Simulation summary

Mo2VRh (P4/mmm) was studied in DFT (PBEsol), where its lowest optical phonon frequency at Γ (imaginary shown as negative) equals 139.9 cm-1.
γ-TiAl (P4/mmm) was studied in HSE06 hybrid DFT, where its D(E) averaged from about 0.4 eV below to about 0.4 eV above EF equals 0.594 states/eV per atom.
Within MN15-L, Ba2CuO3 (Immm) is found to have a D(E) averaged from about 0.2 eV below to about 0.2 eV above EF of 0.110 states/eV per atom.
Within HSE03+SOC, B1 TaC (+1.6% (110) biaxial strain) is found to have an atomic volume of 11.3 Å^3/atom. In experiments on unstrained TaC (Fm-3m), the volume is 11.04 Å³/atom (diffraction).
ordered In0.5Al0.5Sb (I-42d) was studied in PBEsol on HSE06 bands with spin–orbit coupling, where its directionally averaged electron mobility at 300 K equals 9791 cm²/(V s), its electron mobility perpendicular to the c axis at 300 K equals 9841 cm²/(V s), its mobility of electrons parallel to the c axis at T = 300 K equals 9690 cm²/(V s), its μh (300 K, directional average) equals 433.4 cm²/(V s), its hole mobility within the (001) plane at 300 K equals 428.1 cm²/(V s) and its out-of-plane (c-axis) hole mobility at 300 K equals 444.0 cm²/(V s). In experiments on In0.5Al0.5Sb (alloy, F-43m), the hole mobility is 80 cm²/(V s) (298 K, p-type).
Within HSE06 hybrid DFT, ScAgSe2 (C2/m) is found to have an average distance from Ag to its 5 nearest neighbors of 2.778 Å.
Within rMS-RPBEl, Ba2Sr2SSe3 (Pmmm) is found to have a formation energy from the elements of -2.09 eV atom⁻¹.
SrY2F8 (C2/m) (-0.5% uniaxial strain along [001]) was studied in optB86b-vdW, where its computed Eg equals 7.15 eV.
Within r2SCAN0, Rb2SnF2Cl4 (C2/m) is found to have an atomic volume of 26.7 Å^3/atom.
Rb2HOCl (P2_1/m) was studied in DFT (PBEsol), where its ε∞ (isotropic average) equals 2.490 and its polarization-averaged long-wavelength refractive index equals 1.578.
Within r2SCAN meta-GGA, In2NP (P3m1) (+1.5% (0001) biaxial strain) is found to have a strain component in the direction normal to (0001) of -1.209 %.
Within DFT-LDA, B2 PdAl (Pm-3m) (+1.12% shear deformation between [110] and [001]) is found to have a computed Eg of 0.00 eV.
Within DFT (PBEsol), In2GaAsSb2 (P-4m2) is found to have a G_VRH of 24.41 GPa, a Young's modulus (Voigt–Reuss–Hill average) of 62.85 GPa, a C11 of 85.18 GPa, a C12 of 24.46 GPa, a C13 of 37.99 GPa and a C33 of 72.18 GPa.
α-GeTe (R3m) (+0.5% uniaxial strain along [1-100]) was studied in DFT-LDA, where its lowest optical phonon frequency at Γ (imaginary shown as negative) equals 79.49 cm-1.
Within DFT (PBEsol), NbFeAs (F-43m) is found to have a me* of 0.29 m₀.
Within rMS-RPBEl, Mo2IrNi (P4/mmm) is found to have an atomic volume of 13.8 Å^3/atom.